KPt2Si(01-13) slab (space group #164) by r²SCAN => E_surf 0.68 J/m^2
B19 VPt (space group Pmma) by r2SCAN+rVV10 => atomic volume 14.2 A^3/atom [expt.: VPt (P4/mmm): volume = 14.08 Å³/atom (diffraction)]
Co2LuTl (space group #51) by r²SCAN => ΔE_f -0.14 eV/atom
GaGe2Ni2Sb (space group #166) by r²SCAN => crystal density 7.31 g/cm^3, energy relative to competing phases 91 meV atom⁻¹, E_coh 3.90 eV/atom, density of states at the Fermi level 0.35 per eV per atom